First-principles data

HfS<sub>2</sub>I<sub>2</sub> (space group P-1) was studied in PET-MAD-S 1.6+D3(BJ) (machine-learned potential), where its mean atomic volume equals 30.3 Å3/atom.

Pd<sub>2</sub>B (space group P6<sub>3</sub>/mmc) was studied in r²SCAN-L, where its mean atomic volume equals 12.7 Å3/atom. Experimentally, Pd2B (Pnnm) has a volume of 12.47 Å³/atom (diffraction).

high quartz (SiO<sub>2</sub>) (-1.6% [0001] uniaxial strain) was studied in BKS (force field), where its mean atomic volume equals 13.8 Å3/atom. In the lab, unstrained SiO2 (P6222) shows a volume of 13.23 Å³/atom (diffraction).

Within PET-OMat-S (machine-learned potential), Pt3Ni (space group P4/mmm) (-0.8% uniaxial strain along [001]) is found to have a mean atomic volume of 14.4 Å3/atom.

Within LDA, AlSe (space group Fm-3m) is found to have a mean atomic volume of 19.3 Å3/atom.

BaLa2SnO6 (space group R-3) was studied in MACE-MPA-0 (machine-learned potential), where its mean atomic volume equals 17.6 Å3/atom.

Sc<sub>2</sub>LuLa<sub>3</sub>O<sub>9</sub> (space group P3m1) (-1% (0001) biaxial strain) was studied in SevenNet-0 (machine-learned potential), where its mean atomic volume equals 14.0 Å3/atom.

SnZnAsP (space group I2<sub>1</sub>2<sub>1</sub>2<sub>1</sub>) was studied in PBEsol, where its mean atomic volume equals 23.6 Å3/atom.